Computed values

4H-SnS2; HSE06+D3(BJ); theoretical Eg^dir 2.419 eV; vs experiment: SnS2 (P-3m1): smallest direct gap 2.88 eV (optical measurement)
BaPtAlIn intermetallic (No. 8); PET-OMat-S (machine-learned potential); ω_max(Γ) of the simulation cell 280.8 cm⁻¹
chalcopyrite ZnSnP2, at p = 3 GPa; DFT (LDA); average volume per atom 21.0 Å3/atom
LiZrRhSn (F-43m), -2.25% biaxial strain in the (001) plane, other dimensions held; revTPSS; theoretical Eg 1.36 eV
cinnabar (HgS) (P3221), +1.6% biaxial strain in the (11-20) plane, other dimensions held; r2SCAN+D4+SOC; theoretical Eg^dir 2.016 eV; vs experiment: unstrained HgS (α (cinnabar, hexagonal), P3121): band gap 2.0 eV
ZrAuIn intermetallic (No. 194); PET-OMAD-S (machine-learned potential); Voigt–Reuss–Hill shear modulus 28.37 GPa; Young's modulus (Voigt–Reuss–Hill average) 78.76 GPa; energy relative to the F-43m phase 29.83 meV per atom; Poisson's ratio from the Hill-averaged bulk and shear moduli 0.388; polycrystalline longitudinal sound velocity 3.717 km/s; polycrystalline transverse sound velocity 1.590 km/s
cesium beryllium arsenide (CsBeAs) (No. 187); DD-RSH-CAM+SOC; theoretical Eg 1.51 eV
In2Al2P3As (No. 160), +1% [0001] uniaxial strain; rev-vdW-DF2; theoretical Eg^dir 0.803 eV
CrMoNi8 (P4/m); LDA (VWN); density of states within about 0.4 eV of the Fermi energy 1.215 states/eV per atom
scandium aluminum nitride (ScAl5N6) (No. 157); DFT-PBEsol; bulk modulus 190 GPa
indium gallium aluminum arsenide (In3GaAlAs5) (No. 8); DFT-r2SCAN; ⟨dNN⟩ (As site, 4-fold coordination) 2.570 Å
MgCdTeS (Cm); DFT-PBEsol; formation energy from the elements -0.81 eV atom⁻¹
2H-MoTe2 (No. 194), -1% [0001] uniaxial strain; r2SCAN+rVV10; average volume per atom 25.6 Å3/atom; vs experiment: unstrained MoTe2 (P63/mmc): volume 24.96 Å³/atom (diffraction)
K2LiScI3Br3 (No. 8); DFT-r2SCAN (remark: doubtful); directionally averaged hole effective mass (harmonic mean) 1.324 mₑ
BaSrCa2P2O (No. 107), -0.5% [001] uniaxial strain; HISS; theoretical Eg 1.76 eV
CaCu2SiS4 (No. 121), +0.8% [100] uniaxial strain; DFT-r2SCAN; lowest optical phonon frequency at Γ (imaginary shown as negative) 67.75 cm⁻¹; relative permittivity εr (electronic contribution, averaged over directions) 6.154; n∞ (orientational average) 2.481
Li2AcBSe3S (Cm); DFT-r2SCAN; average volume per atom 21.2 Å3/atom
hexagonal InGaO3, +1.6% equibiaxial strain in (11-20); DFT-r2SCAN; lattice parameter a 3.356 Å; lattice parameter c 12.27 Å; density 6.558 g/cm^3; average nearest-neighbor distance 2.002 Å; min. In–1NN distance 2.195 Å; longest center-to-vertex distance in the In coordination polyhedron 2.224 Å; vs experiment: unstrained InGaO3 (P63/mmc): a = 3.31, c = 12.039 Å (database record of J. Inorg. Nucl. Chem. 30)
MoPt2Au2 intermetallic (No. 164), uniaxial strain ∥ [1-100]: +2%, transverse dimensions constant; DFT-r2SCAN; density of states within about 0.2 eV of the Fermi energy 0.815 states/eV per atom; total energy per atom referenced to zero strain 5.419 meV per atom; uniaxial stress (+ tensile, − compressive) 5.094 GPa
SrZrPd2 intermetallic (No. 123), -1.5% biaxial (001) strain at constant perpendicular cell length; DFT-r2SCAN; average nearest-neighbor distance 2.928 Å; min. Zr–1NN distance 2.802 Å; longest center-to-vertex distance in the Zr coordination polyhedron 2.802 Å
rhombohedral graphite (C); r2SCAN+rVV10; lattice parameter a 2.458 Å; lattice parameter c 9.942 Å; density 2.301 g/cm^3; average nearest-neighbor distance 1.419 Å; min. C–1NN distance 1.419 Å; longest center-to-vertex distance in the C coordination polyhedron 1.419 Å; vs experiment: a = 2.46, c = 10.06 Å (graphite, rhombohedral); C (hex, P63/mmc): density 2.26 g/cm³
In3AlSbAs3 (No. 25), at p = 2 GPa; DFT-HSE06; theoretical Eg 0.72 eV
Mg2Cu3In intermetallic (No. 65); PET-OMat-S (machine-learned potential) (remark: without LO-TO splitting); ω_max(Γ) 278 cm⁻¹
HfSnS2Se2 (P-3m1), -1.5% biaxial strain in the (0001) plane, other dimensions held; DFT (LDA); total energy per atom referenced to zero strain 5.331 meV per atom; avg. in-plane stress (+ = tension) -2.580 GPa
RuCoAl2 intermetallic (No. 65); DFT-PBEsol; Debye temperature ΘD from the average sound velocity 579.7 K
Be2Si2P3Sb (No. 5); WC (remark: doubtful: it includes the strain energy of another functional's geometry); formation energy from the elements -0.23 eV atom⁻¹
Sr2PtCu intermetallic (No. 160); DFT-r2SCAN; lowest optical phonon frequency at Γ (imaginary shown as negative) 77.69 cm⁻¹
wurtzite ZnO, -2.4% equibiaxial strain in (10-10); MACE-MPA-0 (machine-learned potential) (remark: without LO-TO splitting); ω_max(Γ) 515 cm⁻¹; vs experiment: unstrained ZnO (P63mc): highest zone-centre phonon 551.7 cm⁻¹ (single crystal, 10 K, inelastic neutron scattering)
TiNi2Cu intermetallic (No. 119); DFT-PBEsol (remark: doubtful: two programs disagree under PBEsol); product of resistivity and electron mean free path along the c direction 18.56 10⁻¹⁶ Ω m²
PtCoO2 delafossite; PET-OMAD-S (machine-learned potential); bulk modulus 258 GPa
Ti4WCu3 intermetallic (No. 123), lattice fixed to that of Ti4WZn3; DFT-PBEsol; density of states within about 0.2 eV of the Fermi energy 1.018 states/eV per atom; spin polarization ratio near the Fermi energy 0.29 %; maximum atom-resolved spin moment 0.631 Bohr magnetons
BaLa2Ag3 intermetallic (No. 123); mBEEF; density of states within about 0.2 eV of the Fermi energy 0.843 states/eV per atom